First-principles data

With r2SCAN, we obtain for TeO2 in P212121 (remark: doubtful: two programs disagree under PBEsol) a b-axis length of 4.871 angstrom. Experimentally, TeO2 (P212121) has b = 4.881 Å (single crystal, 296 K, single-crystal X-ray diffraction, on the paper's own axes).